Simulation summary

monoclinic BaAuO2 (C2/m) | r2SCAN+D4 | formation energy per atom: -1.65 eV atom⁻¹
tetragonal ScTiAuGa (P4mm) | MACE-MPA-0 (machine-learned potential) | formation energy per atom: -0.53 eV atom⁻¹
delafossite AgInO2, -1.2% strain applied along the [1-100] axis | PET-OMat-S (machine-learned potential) | average volume per atom: 15.3 Å³/atom; vs lab value: unstrained AgInO2 (R-3m): volume = 14.63 Å³/atom (diffraction)
BaSrMgWO6 (F-43m), at 2.5 GPa | r2SCAN meta-GGA | calculated Eg (direct): 3.356 eV
rhombohedral MgCrF6 (R-3) | GGA-PBEsol | average volume per atom: 12.7 Å³/atom; vs lab value: volume = 12.29 Å³/atom (diffraction)
tetragonal Hg4ZnS5 (I-4m2) | PET-OMAD-S (machine-learned potential) (remark: without LO-TO splitting) | highest phonon wavenumber at q = 0 (without LO–TO splitting): 281 cm-1
cubic Cs6OTe2 (Fm-3m) | GGA-PBEsol | wavenumber of the lowest-lying optical phonon at the Brillouin zone centre (negative if imaginary): 21.44 cm-1 | average high-frequency dielectric constant: 4.748 | directionally averaged long-wavelength refractive index: 2.179 | extraordinary minus ordinary refractive index: 0.000
trigonal Cu4SSeTe2 (P3m1), +2% (10-10) biaxial strain | GGA-PBEsol | electronic density of states near the Fermi level (within about 0.2 eV): 0.698 states/eV per atom | strain-induced change in total energy: 3.124 meV atom⁻¹ | half-trace of the in-plane stress tensor (compression negative): 1.123 GPa
CaPd2Zn2 (I4/mmm) | GGA-PBEsol | single-crystal elastic constant C33: 133.5 GPa | single-crystal elastic constant C44: 24.46 GPa | Poisson's ratio (Voigt–Reuss–Hill average): 0.398 | speed of sound (longitudinal, polycrystalline): 3.993 km s⁻¹ | polycrystalline shear wave velocity: 1.646 km s⁻¹ | ΘD (elastic): 210.6 K
trigonal TiVTaS6 (P3m1) | rVV10 | average volume per atom: 19.1 Å³/atom
BeTe (F-43m), +0.75% shear strain between [110] and [001] | HSE06 hybrid DFT | calculated Eg (direct): 4.412 eV | strain-induced change in total energy: 0.189 meV atom⁻¹ | shear stress component: 0.402 GPa; vs lab value: unstrained BeTe (F-43m): smallest direct gap = 4.2 eV
trigonal Cu2CrO2 (P-3m1) | GGA-PBEsol (remark: not the ground state) | average volume per atom: 10.8 Å³/atom
triclinic Se4I4BrCl3 (P1) | DFT-LDA | reciprocal of the direction-averaged inverse hole effective mass: 0.826 m_0
monoclinic SrPb5Te6 (C2/m) | GGA-PBEsol (remark: doubtful) | total (electronic + ionic) dielectric constant: 93.4
tetragonal Ag2GaBO4 (I-4) | GGA-PBEsol | G_VRH: 24.38 GPa | isotropic Young's modulus in the Voigt–Reuss–Hill (VRH) scheme: 69.45 GPa | single-crystal elastic constant C11: 204.2 GPa | single-crystal elastic constant C12: 137.0 GPa | single-crystal elastic constant C13: 135.1 GPa
Be2SSe (P-4m2), at 4.5 GPa | GGA-PBEsol (remark: without LO-TO splitting) | highest phonon wavenumber at q = 0 (without LO–TO splitting): 663 cm-1
Cu2SnGeO6 (Pmm2) | rVV10 (remark: not the ground state) | formation energy per atom: -1.18 eV atom⁻¹
monoclinic Cu2Ga2SSe3 (C2) | GGA-PBEsol | reciprocal of the direction-averaged inverse hole effective mass: 0.143 m_0 | G_VRH: 32.54 GPa | isotropic Young's modulus in the Voigt–Reuss–Hill (VRH) scheme: 85.24 GPa | Poisson's ratio (Voigt–Reuss–Hill average): 0.310 | speed of sound (longitudinal, polycrystalline): 4.681 km s⁻¹
In2Ga2N3Sb (R3m) | r2SCAN+SOC | average volume per atom: 17.2 Å³/atom
V5Si (Cmmm) | GGA-PBEsol | bulk elastic modulus: 204 GPa
orthorhombic Y2MnCo2 (Immm) | MACE-MPA-0 (machine-learned potential) | bulk elastic modulus: 81 GPa
monoclinic Cd2HgZnTe4 (Pm) | DFT-LDA | average volume per atom: 31.9 Å³/atom
cubic MgZrAuZn (F-43m) | PET-OMat-S (machine-learned potential) | wavenumber of the lowest-lying optical phonon at the Brillouin zone centre (negative if imaginary): 98.01 cm-1
tetragonal Cd2SnSiAs4 (I-42m), +1.2% strain applied along the [100] axis | HSE06 hybrid DFT | strain-induced change in total energy: 0.594 meV atom⁻¹ | uniaxial normal stress (compression negative): 0.615 GPa